Calculated properties

crystal  symmetry  system  observed  method  remark  result
B2NP(11-20) surface  R3m  thickness t = 5.8 Å  -  PBE  -  electron affinity 4.00 eV
β-PbF2  -  -  a = 5.93 Å (CaF2 type (C1), phase stable above 200 C)  r2SCAN  -  lattice constant a 5.919 Å
WSSe  P-3m1  -  WSSe (alloy, P63/mmc): optical gap 1.77 eV (1 layer, micro-photoluminescence peak)  LDA  -  calculated smallest direct gap 1.695 eV
AlCu  -  (001) film, about 13 Å thick (on the ordered crystal's own axes), with Au for the outermost Cu  -  PBE+D3(BJ)  -  work function 4.44 eV
Bi2O2Se(101) surface  I4/mmm  thickness t = 11.1 Å  -  PBEsol  -  mean distance to the nearest neighbour 2.359 Å; distance between the film's outermost nuclei 9.620 Å; shortest distance between two atoms 2.163 Å
Li2Ga  -  (010)-oriented film, thickness ~9 Å, Zn replacing the outermost Li atoms  -  PBE  -  calculated band gap 0.00 eV
NbSeSBr2  C2/m  two-dimensional (2D) nanosheet, layer number N = 1  -  r2SCAN+D3(BJ)  doubtful  hole mass (harmonic mean over directions) 4.587 m_e
antifluorite Li2Te(111) surface  -  thickness t = 7.4 Å  -  PBEsol  -  ionization potential 4.63 eV
NiCo2S4  Fd-3m  -  -  PBEsol  -  density of states within about 0.4 eV of the Fermi level 0.526 states/eV per atom
ordered Sc0.5Al0.5N  P4/mmm  neutral Sc vacancy, simulation box of 64 atoms  -  PBEsol  -  mean outward shift of the defect site's first shell of neighbours 0.051 Å; largest shift of a host atom 0.196 Å
HfVO4(001) surface  P2_1  thickness t = 9.9 Å  -  vdW-DF-cx  -  electron affinity 2.62 eV
ScAlSe3  P3m1  two-dimensional (2D) nanosheet, layer number N = 1  -  r2SCAN+D3(BJ)  -  calculated band gap 1.59 eV
rock-salt MgSe  Fm-3m  -  MgSe (zinc blende, F-43m): band gap 4.05 eV (300 K)  GW (G0W0@PBE)  -  calculated band gap 2.82 eV
ordered Mg0.5Hg0.5S0.75Se0.25(11-20) surface  R3m  thickness t = 10.5 Å  -  PBE  -  calculated smallest direct gap 1.364 eV
InSb  -  (110)-oriented film, thickness ~11 Å, As replacing the outermost Sb atoms  -  PBE  -  electron affinity 3.95 eV
CoNiAs2(001) surface  Pnnm  thickness t = 7.2 Å  -  LDA  -  density of states within about 0.4 eV of the Fermi level 0.669 states/eV per atom
GeSiO4  P21  (001) surface, 21.4 Å film  -  PBE  -  electron affinity 5.34 eV
weberite-type Na2NiGaF7  -  -  -  PBEsol  not the ground state  energy of formation -2.45 eV per atom
alpha-AlF3(10-10) surface  -  thickness t = 4.3 Å  -  PBEsol  -  electron affinity 3.50 eV
NdRh2Si2  I4/mmm  neutral Nd-on-Rh antisite, simulation box of 25 atoms  -  PBEsol  -  density of states within about 0.4 eV of the Fermi level 0.449 states/eV per atom
TaWN2(100) surface  Imm2  thickness t = 7.2 Å  -  r2SCAN  -  work function 4.66 eV
nickeline (NiAs)  -  (10-10) surface plane, thickness t = 12.7 Å  -  PBE  -  surface energy 0.78 J/m²
zinc-blende AlAs  F-43m  -  volume 22.67 Å³/atom (diffraction)  PET-MAD-S 1.6+D3(BJ) (machine-learned potential)  -  volume 22.6 Å³ per atom
In6AsP2Sb3(10-10) surface  P31m  thickness t = 20.1 Å  -  WC  -  ionization potential 4.45 eV